DFT results

With DFT (r2SCAN), we obtain for a neutral Ru-on-Rh antisite in RuRhPt6 in P4/mmm (32-atom cell) a density of states within about 0.4 eV of the Fermi level of 1.419 states/eV per atom.
With hybrid DFT (HSE06), we obtain for cubic Li2PtH6(111) surface in Fm-3m, cubic (t_film = 3.8 Å) a surface energy of 0.1 J/m².
With hybrid DFT (HSE06), we obtain for trigonal HfPd3Ga2 in P-3m1, trigonal a density of states within about 0.4 eV of the Fermi level of 0.345 states/eV per atom.
With hybrid DFT (HSE06), we obtain for MnCoFePt5Pd2Ni2 in Pm (remark: doubtful: it includes the strain energy of another functional's geometry) an energy of mixing from MnCoFe6Pd2Ni2 and MnCoPt6Pd2Ni2 in the Pm structure of -3.774 meV/atom.
With DFT (PBEsol), we obtain for tetragonal PdAuIn4(101) surface in P4/mmm, tetragonal (t_film = 14.9 Å) a density of states within about 0.2 eV of the Fermi level of 0.432 states/eV per atom.
With DFT (r2SCAN), we obtain for Ru substituting for W in WAl5 in P6322 (1 in 6) a lattice constant a of 4.862 Å, a lattice constant c of 8.804 Å, a mean distance from the doped site to its 12 nearest neighbours of 2.762 Å and a change in volume per atom of -0.611 %.
With hybrid DFT (HSE06), we obtain for Mg2InBi in Pmmn a computed band gap of 0.0 eV.
With PET-OMAD-S (machine-learned potential), we obtain for orthorhombic Hf3Sc3Au8 in Amm2, orthorhombic a transverse speed of sound in a polycrystal of 1.946 km/s and an elastic Debye temperature of 245.0 K.
Calculations on cubic Co6BSn2(111) surface in Fm-3m, cubic (t_film = 17.2 Å) with SevenNet-0 (machine-learned potential) yield a surface energy of 1.4 J/m².
With vdW-DF3-opt1, we obtain for the (100) surface of barite (BaSO4) (t_film = 8.8 Å) (remark: doubtful: it includes the strain energy of another functional's geometry) a surface energy of 0.8 J/m².
With SevenNet-0 (machine-learned potential), we obtain for As substituting for Au in Ba2AuS3 in C2/m (1 in 5) (remark: doubtful) a substitution energy of 0.2 eV.
With HSEsol, we obtain for tetragonal SrIr2In2 in P4/nmm, tetragonal a computed band gap of 0.0 eV.
With r2SCAN+rVV10, we obtain for RuBr3 in P63/mcm a lattice constant a of 6.434 Å and a lattice constant c of 5.812 Å. In the lab, it shows a = 6.487, c = 5.859 Å (293 K, diffraction).
Calculations on orthorhombic Ca2CdAsBi(110) surface in Cmc2_1, orthorhombic (t_film = 8.6 Å) with N12 yield a surface energy of 0.7 J/m².
Calculations on palladium incorporated on the ruthenium sublattice in skutterudite NdRu4Sb12 (12.5% Pd doping) with HISS yield a density of states within about 0.4 eV of the Fermi level of 0.077 states/eV per atom, a spin polarisation near the Fermi level of 44.37 %, a net spin moment of the cell of 6 μB and a largest spin moment on one atom of 3.109 μB.
With DFT (r2SCAN), we obtain for triclinic MoW5Fe2S8 in P1, triclinic a mean distance from W to its 9 nearest neighbours of 2.570 Å.